Computed values

compound	symmetry	system	theory	average volume per atom [Å3/atom]	measured
alpha-Ge	-	-	DFT (PBE)	24.2	volume 22.63 Å³/atom (diffraction)
Ba2TiSnO6	#123	-0.8% biaxial strain in the (100) plane	PET-OMat-S (machine-learned potential)	13.8	-
trigonal Se	#154	+3.6% biaxial strain in the (11-20) plane	PET-OMAD-S+D3(BJ) (machine-learned potential)	23.2	unstrained Se (P3121): volume 26.10 Å³/atom (diffraction)
Zr3TiPt4Si4	Pm	-	DFT (PBEsol)	15.7	-
1T-SnSe2	P-3m1	+2.25% uniaxial strain along [11-20]	PBE+D3(BJ)	25.8	unstrained SnSe2 (P-3m1): volume 25.73 Å³/atom (diffraction)
B2 RuSi	-	-3% uniaxial strain along [110]	r2SCAN meta-GGA	12.3	-
CdAl2Se2Te2	#5	-	DFT (PBEsol)	28.6	-
Au	#225	-	MACE-MPA-0 (machine-learned potential)	18.1	volume 16.96 Å³/atom (diffraction)